formula & symmetry & functional & result & measured \\
\hline
V$_{3}$RhN & No. 221 & DFT (r2SCAN) & maximum local magnetic moment 0.78 μB; volume magnetization μ$_{0M}$ 0.00 T; absolute DOS spin polarization at E$_{F}$ 0.00 %; magnetic energy difference ΔE = E$_{other}$ − E$_{FM}$ (lowest-energy other order) -45 meV per magnetic atom & - \\
ScTi7O12 & Pca21 & DFT (r2SCAN) & maximum local magnetic moment 0.63 μB; volume magnetization μ$_{0M}$ 0.27 T; absolute DOS spin polarization at E$_{F}$ 94 %; magnetic energy difference ΔE = E$_{other}$ − E$_{FM}$ (lowest-energy other order) 16 meV per magnetic atom & - \\
cattierite (CoS$_{2}$) & - & DFT (r2SCAN) & maximum local magnetic moment 1.05 μB; volume magnetization μ$_{0M}$ 0.28 T; absolute DOS spin polarization at E$_{F}$ 100 %; magnetic energy difference ΔE = E$_{other}$ − E$_{FM}$ (lowest-energy other order) 68 meV per magnetic atom & ordered moment 0.85 μB (for Co, neutron diffraction), saturation moment per atom 0.28 μB (bulk, printed per Co atom) \\
Ba$_{4}$Fe$_{4}$O$_{11}$ & No. 139 & DFT (r2SCAN) & maximum local magnetic moment 3.76 μB; volume magnetization μ$_{0M}$ 0.00 T & - \\